Calculated properties

crystal, space group, measured, theory, remark, result
rhombohedral Ac₂AsP, R-3m, -, r2SCAN+rVV10, -, net magnetic moment 0.00 μB per atom
Cu3Ge, Cmcm, -, r2SCAN, -, net magnetic moment 0.00 μB per atom
orthorhombic sodium aluminum iodide, Pnma, volume 41.29 Å³/atom (diffraction), r2SCAN+rVV10, -, volume 39.6 Å³ per atom
tetragonal CsK₂TlNbO₃F₃, I4mm, -, DD-r2SCANH with spin-orbit coupling, -, excess of the least direct gap over the band gap by DD-r2SCANH 0.99 eV
orthorhombic K₂TaVN₄(011) surface, Pbca, -, r2SCAN, may be polar, surface energy 1.48 J/m²
hexagonal AlNbO₃(10-12) surface, P-62m, -, r2SCAN, -, surface energy 2.09 J/m²
tetragonal K₄Mg₃ZnP₄, P-42m, -, HSE06, -, volume 24.4 Å³ per atom
cubic Li₂RhAs, F-43m, -, r2SCAN+rVV10, -, density 6.19 g/cm³; energy above competing phases 118 meV/atom; cohesive energy 3.61 eV/atom; states at Fermi level 0.47 per eV per atom
orthorhombic strontium monogermanide, P2₁2₁2₁, -, PBEsol, -, net magnetic moment 0.00 μB per atom
NaCuO2, P21/c, -, r2SCAN+U+rVV10, -, shear modulus 47 GPa; Young's modulus 118 GPa
hexagonal Zr₂Mo₃C₅, P6₃/mmc, -, r2SCAN, -, formation energy -0.45 eV per atom
triclinic LiGdGe₃₀Te₂₄Se₈, P1, -, HSE06, -, theoretical band gap 0.54 eV
SrZnGaO, P4/nmm, -, r2SCAN, -, volume 17.8 Å³ per atom
orthorhombic scandium oxyiodide, Pmmn, -, HSE06, -, formation energy -2.72 eV per atom
double perovskite Rb₂NaInF₆, -, -, r2SCAN, -, net magnetic moment 0.00 μB per atom
monoclinic Ca₆Ga₂O, P2₁/c, -, r2SCAN, -, density 2.77 g/cm³; energy above competing phases 63 meV/atom; cohesive energy 3.27 eV/atom; states at Fermi level 0.45 per eV per atom
cubic NbFe₂, Fd-3m, -, r2SCAN, -, net magnetic moment 1.48 μB per atom
triclinic GdIn₇Se₂₀, P1, -, HSE06, -, theoretical band gap 2.02 eV
orthorhombic scandium sesquiselenide, Fddd, band gap 2.13 eV, r2SCANh, -, theoretical band gap 1.52 eV
tetragonal KSm₃Cu₈Si₈, P4/mmm, -, r2SCAN, -, density 6.23 g/cm³; energy above competing phases 53 meV/atom; states at Fermi level 0.32 per eV per atom
hexagonal NaTaW₃S₈, P6₃/mmc, -, r2SCAN, -, formation energy -1.08 eV per atom
triclinic LiGdHg₁₄Be₄Se₂₀, P1, -, r2SCAN+rVV10, the magnetic order is undecided, largest atomic moment 6.99 μB; magnetisation 0.08 T; lead of parallel spins over the best other order -2 meV per magnetic atom
CsAgTe, C2/m, -, HSE06, -, theoretical least direct gap 1.65 eV
rhombohedral MnTi₃Te₆(0001) surface, R-3, -, r2SCAN, -, work function 4.15 eV